Simulation summary

| Crystal | Symmetry | Case | Method | Remark | Result | experiment |
|---|---|---|---|---|---|---|
| CoNiCu (110) | I4mm, no. 107 | slab thickness = 5.3 Å | DFT-PBEsol | doubtful: it includes the strain energy of another functional's geometry | surface energy 2.8 J/m² | - |
| HfSSe | P-3m1, no. 164 | - | SevenNet-l3i5+D3(BJ) (machine-learned potential) | - | formation energy -1.5 eV per atom | - |
| PbSn4Te5 | I4/mmm | (110) surface, 6.4 Å film | RPBE | - | ionization energy 4.1 eV | - |
| barium zirconium oxide (BaZrO3) | I4/mcm, no. 140 | - | DFT-PBEsol | doubtful | hole mass (harmonic mean over directions) 1.706 m_e | - |
| Sr3CdFe2O6 | C2/m, no. 12 | - | vdW-DF-cx | - | theoretical band gap 0.0 eV | - |
| GaAlP2 | R3m, no. 160 | neutral vacant aluminum site (VAl), 28-atom host supercell, chemical potentials taken from the elemental phases | PET-OMat-S (machine-learned potential) | - | formation energy 2.8 eV | - |
| ScInN2 | - | (010) thin film, thickness ≈ 8 Å, indexed as {110} in the underlying cubic cell, Y substituted for the outermost Sc | DFT-r2SCAN | - | ionization energy 3.6 eV | - |
| Li6SiWS8 | P-42m, no. 111 | - | DFT-PBE | - | lattice constant a 6.055 Å; lattice constant c 11.93 Å | - |
| InGaS2 | P-3m1 | sheet, 3 layers | HSE06@PBE | - | theoretical smallest direct gap 2.065 eV | - |
| NaNCO | R3m, no. 160 | neutral vacant sodium site (VNa), 52-atom supercell | r2SCANh | - | theoretical widest gap near the Fermi level 5.527 eV; theoretical gap between filled and empty levels 0.000 eV; net spin moment of the cell 1 μB; largest spin moment on one atom 0.045 μB | - |
| NaAlSi | P4/nmm, no. 129 | - | DFT-r2SCAN | - | lattice constant a 4.109 Å; lattice constant c 7.314 Å | a = 4.135, c = 7.379 Å (diffraction) |
| elemental tantalum (Ta) | Im-3m, no. 229 | (110) facet, slab thickness = 9.4 Å | DFT-r2SCAN | doubtful: it includes the strain energy of another functional's geometry | surface energy 2.5 J/m² | Ta (Im-3m): mean surface energy = 2.5 J/m² (at the melting point) |
| CoAg (11-20) | R-3m, no. 166 | slab thickness = 8.0 Å | DFT-PBEsol | - | mean distance to the nearest neighbour 2.468 Å; distance between the film's outermost nuclei 6.946 Å; shortest distance between two atoms 2.266 Å | - |
| orthorhombic platinum monosilicide (001) | Pnma, no. 62 | slab thickness = 8.9 Å | PET-OMAD-S (machine-learned potential) | - | surface energy 1.7 J/m² | - |
| Au | - | (111) film, about 12 Å thick, with Ag for the outermost Au | DFT-PBEsol | - | density of states within about 0.2 eV of the Fermi level 0.291 states/eV per atom | - |
| CsKSnCl6 | F-43m, no. 216 | - | MACE-MPA-0 (machine-learned potential) | - | volume 32 Å³ per atom | - |
| Mg5S3Se2 (11-20) | R3m, no. 160 | slab thickness = 4.1 Å | DFT-HSE06 | - | theoretical smallest direct gap 3.923 eV | - |
| SnGe3 | R3m | (11-20) surface, 8.3 Å film, hydrogen-capped | DFT-PBEsol | - | theoretical smallest direct gap 0.943 eV | - |
| TaW2Si6 | C2/m, no. 12 | - | r2SCAN+SOC | - | density of states within about 0.2 eV of the Fermi level 0.227 states/eV per atom | - |
| bismuth antimonate (BiSbO4) | Cmmm, no. 65 | (010) facet, slab thickness = 11.2 Å | DFT-PBE | - | ionization energy 6.0 eV | - |
| Ni2TiAl | Fm-3m | neutral Al vacancy, 32-atom cell, from the pure elements | MACE-MPA-0 (machine-learned potential) | - | formation energy 3.1 eV | - |
| IrSn2 | Fm-3m | (110) surface, 4.5 Å film | DFT-PBEsol | - | work function 4.6 eV | - |
| C54 titanium disilicide (100) | Fddd, no. 70 | slab thickness = 4.8 Å | DFT-r2SCAN | doubtful: it includes the strain energy of another functional's geometry | surface energy 2.0 J/m² | - |
| epsilon-Hf3N2 | - | - | DFT-r2SCAN | - | density of states within about 0.2 eV of the Fermi level 0.254 states/eV per atom | - |
| TaNbCN (11-20) | R3m, no. 160 | slab thickness = 9.4 Å | DFT-PBEsol | - | mean distance to the nearest neighbour 2.101 Å; distance between the film's outermost nuclei 7.791 Å; shortest distance between two atoms 2.031 Å | - |
| PtNiAlAs | Pmn21 | (100) surface, 3.7 Å film | DFT-PBE | - | surface energy 1.0 J/m² | - |
| In4GaPAs4 (100) | I-4m2, no. 119 | slab thickness = 8.4 Å | DFT-HSE06 | - | ionization energy 5.3 eV | - |
| PbSnI6 | R3, no. 146 | 2D form, layer number N = 1 | PBE+D3 | - | theoretical band gap 0.6 eV | - |
| CuSn4 | Ccce, no. 68 | - | DFT-PBEsol | - | lattice constant a 6.288 Å; lattice constant b 11.82 Å; lattice constant c 6.279 Å; density 7.661 g/cm³; mean distance to the nearest neighbour 2.754 Å; mean distance from Cu to its 8 nearest neighbours 2.762 Å | - |
| Al6P4SbAs | Cm | (010) surface, 6.0 Å film | DFT-PBEsol | - | work function 5.0 eV | - |
| Mg6GaSb | Pmm2, no. 25 | bismuth at the antimony position (BiSb), 1 out of 4 | PET-OMat-S (machine-learned potential) | - | substitution energy 0.2 eV | - |
| AuCu3Sn4 | C2/m, no. 12 | - | DFT-PBEsol | - | volume 19 Å³ per atom | - |